First-principles data

crystal	space group	system	lab value	functional	remark	result
Y2Zn17	R-3m	-	volume = 16.07 Å³/atom (diffraction)	r²SCAN	-	volume 16 Å^3/atom
ordered W0.5Mo0.5Si2	P21/m	-	-	PET-OMat-S (machine-learned potential)	-	E_form -0.4 eV/atom
GaAlBAs3	P3m1	zinc on the gallium site (site 1 of 2), site fraction 1/6	-	GGA-PBE	-	lattice constant a 3.810 Å; unit-cell edge length c 19.33 Å; mean dopant-site bond length (CN = 4) 2.403 Å; ΔV_atom/V_atom -0.583 %
Co3Ni2Si10	P-1	Au substituting for Ni, 1 in 4	-	GGA-PBEsol	-	mean density of states in a window of roughly ±0.4 eV centred on EF 0.215 states/eV per atom
ordered WGe0.5Si1.5	Cm	-	-	LAK	-	mean density of states in a window of roughly ±0.4 eV centred on EF 0.112 states/eV per atom
GaAlP2	I-42d	(110) surface, 9.6 Å film	-	GGA-PBEsol	-	electron affinity χ 4.6 eV
Hf2ZrWC4(0 1 0) surface	C2/m	4.8 Å slab	-	GGA-PBEsol	-	γ_surf 3.5 J/m2
MgLaGa	P31m	-	-	r²SCAN+rVV10	-	mean density of states in a window of roughly ±0.4 eV centred on EF 0.423 states/eV per atom
zinc-blende CdSe(1 1 0) surface	-	4.4 Å slab	CdSe (P63mc): electron affinity = 4.87 eV (photoemission ionisation energy minus band gap)	r²SCAN	-	electron affinity χ 3.7 eV
CsLiTeO4(1 0 0) surface	I-4	12.1 Å slab	-	GGA-PBE	-	ionization potential 6.7 eV
MgCd2SeTe2(0 1 0) surface	Cm	9.0 Å slab	-	r²SCAN	-	ionization potential 5.9 eV
IrAl	-	(110) film, thickness: approx. 11 Å	-	rev-vdW-DF2	-	E_vac − EF 5.3 eV
TiTaRu2	P4/mmm	niobium on the titanium site, site fraction 1/8	-	SevenNet-l3i5 (machine-learned potential)	-	substitution energy 1.4 eV
WMoS2Se2	-	P substituting for Se (next to 1 Mo and 2 W) in a sheet, 1 in 12	-	r²SCAN+rVV10	doubtful	E_vac − EF 6.1 eV
AlSb(1 1 0) surface	F-43m	4.4 Å slab	electron affinity = 3.65 eV (single crystal, (110) face, photoelectric threshold minus gap)	DFT-LDA	-	electron affinity χ 3.9 eV
ordered Na0.5Li0.5Ta0.5Nb0.5S3	R3	-	-	GGA-PBE	doubtful: the cell and its end members may not have kept one structure	Li2TaNbS6–Na2TaNbS6 mixing energy (R3 endmembers as reference) 10.29 meV/atom
theta-TaN	P-6m2	(11-20) surface, 4.4 Å film	-	GGA-PBE	-	mean nearest-neighbour (NN) spacing 2.118 Å; z_max − z_min of the slab's atomic positions 2.787 Å; smallest interatomic separation 2.072 Å
LaSi2TaO8(1 0 0) surface	I-4m2	3.4 Å slab	-	GGA-PBE	doubtful: it includes the strain energy of another functional's geometry	γ_surf 0.8 J/m2
NbAl(11-20) surface	P-6m2	5.9 Å slab	-	GGA-PBE	-	E_vac − EF 3.9 eV
monoclinic CaC2-II(0 1 0) surface	-	4.1 Å slab	-	PBE0@PBE	-	electron affinity χ 1.6 eV
Cu2InScO4(11-20) surface	P-3m1	4.9 Å slab	-	DFT-LDA	doubtful: it includes the strain energy of another functional's geometry	γ_surf 1.3 J/m2
ordered AlP0.25As0.5Sb0.25	R3m	-	-	GGA-PBE	-	transverse wave speed cT in a polycrystalline solid 3.281 km s⁻¹; ΘD (elastic) 374.1 K
OsRu3B8	Amm2	neutral vacant ruthenium site (site 2 of 2), calculated in a cell of 36 atoms	-	DFT-LDA	-	mean outward relaxation of the nearest neighbours around the defect -0.086 Å; max. displacement of host atoms 0.141 Å
ordered PbTe0.75S0.25	Pm-3m	-	-	revTPSS	-	volume 32 Å^3/atom